formula; space group; system; method; remark; bulk modulus [GPa]; experiment
sphalerite-type CdSe; -; at 2 GPa; DFT-PBEsol; -; 61; CdSe (P63mc) at ambient pressure: bulk modulus = 54 GPa (polycrystal, 298 K)
TaHfC2; #123; -; PET-MAD-S 1.6 (machine-learned potential); -; 241; -
K2NaScF6; Fm-3m; on the lattice of K2NaAlF6; DFT-PBEsol; -; 83; -
AlBAs2; #115; -; PET-OMAD-S (machine-learned potential); -; 91; -
VTaCO; #187; -; DFT-PBEsol; -; 254; -
In2GaN3; #164; -; DFT-PBEsol; -; 191; -
WC-type TaC; #187; -; PET-OMAD-S (machine-learned potential); -; 271; TaC (Fm-3m): bulk modulus = 344 GPa (room-temperature experiment of Brown et al. 1966)
K4BrF3; #221; -; DFT (LDA); -; 29; -
CoRh2Al3; P-3m1; -; PET-OMAD-S (machine-learned potential); -; 188; -
LaPdPb2; #123; -; DFT (LDA); -; 80; -
Al2GaN3; #139; -; PET-OMAD-S (machine-learned potential); -; 252; -
zincblende MgSe; -; -; DFT-PBEsol; -; 48; MgSe (Fm-3m): bulk modulus = 62.8 GPa (powder, energy-dispersive X-ray diffraction under pressure)
alpha-CsCl; -; -; DFT-PBEsol; -; 19; bulk modulus = 18.2 GPa (CsCl type, 300 K, adiabatic)
zincblende InP; -; -1.2% uniaxial strain along [111]; DFT-PBEsol; -; 68; unstrained InP (zincblende, F-43m): bulk modulus = 71.1 GPa (ultrasonic)
TiZrVC2; #160; -; DFT-PBEsol; -; 166; -
KHgAs; #194; -; PET-OMAD-S (machine-learned potential); -; 29; -
CsCl-type RbCl; -; -; PET-OMAD-S (machine-learned potential); -; 20; bulk modulus = 19.9 GPa (extrapolated to zero pressure, where this structure is unstable, at 300 K, by x-ray diffraction under compression, on a polycrystal)
LaInGe; P63/mmc; -; DFT-PBEsol; -; 64; -
Nb4Al2CN; #164; -; DFT-r2SCAN; -; 197; -
AlBP2; #156; +1% biaxial strain in the (11-20) plane; DFT-PBEsol; -; 101; -
IrRhAl2; P3m1; -; DFT-PBEsol; -; 177; -
Li2PdAl; #216; -; PET-OMAD-S (machine-learned potential); -; 71; -
B1 SrO; -; at 3 GPa; DFT-PBEsol; -; 107; SrO (Fm-3m) at ambient pressure: bulk modulus = 88 GPa (ultrasonics)
Ti2NbRu3; #123; -; PET-OMat-S (machine-learned potential); -; 214; -
famatinite-type In0.25Ga0.75P; -; -; DFT-PBEsol; -; 79; -
antiperovskite La3AlN; -; on the lattice of La3InN; DFT-r2SCAN; -; 63; -
Al3P2As; #44; -; PET-MAD-S 1.6 (machine-learned potential); -; 75; -
CsCl-type CsI; -; -; PET-OMAD-S (machine-learned potential); -; 12; bulk modulus = 11.9 GPa (B2 (CsCl-type))
InAl2PAs2; #119; -; DFT-PBEsol; -; 71; -
HfWCN; #156; -; PET-OMAD-S (machine-learned potential); -; 286; -
monoclinic HfO2; P21/c; -; DFT-PBEsol; doubtful; 203; bulk modulus = 195 GPa (X-ray diffraction under pressure)
TaN; #194; -; DFT-PBEsol; -; 365; TaN (phase not stated): bulk modulus = 288 GPa